First-principles data

AM05 predicts that KCdSb [P4/nmm, tetragonal] (uniaxially strained by +1.5% along [110]) (remark: doubtful) has a lowest optical phonon at the zone centre (negative if imaginary) of 36.35 cm⁻¹.

DFT-PBEsol predicts that CsCl-type ZrRu has a density of 9.464 g/cm³, a mean distance to the nearest neighbour of 2.798 Å, a lattice constant a of 3.231 Å and a mean distance from the Zr site to its 8 nearest neighbours of 2.798 Å. Experimentally, it has a = 3.25 Å (diffraction).

DFT-PBEsol predicts that LaScHf2O7 [C2/c, monoclinic] (C2-ordered, unlike-pair fraction 33%) has a mean electron mass of 0.57 m_e.

DFT-PBE predicts that copper indium disulfide [R3m, rhombohedral] has a density of 4.981 g/cm³, a mean distance to the nearest neighbour of 2.392 Å, a lattice constant a of 3.888 Å, a lattice constant c of 18.52 Å and a shortest distance from Cu to another atom of 2.305 Å. As measured, CuInS2 (chalcopyrite, I-42d) has a density of 4.75 g/cm³.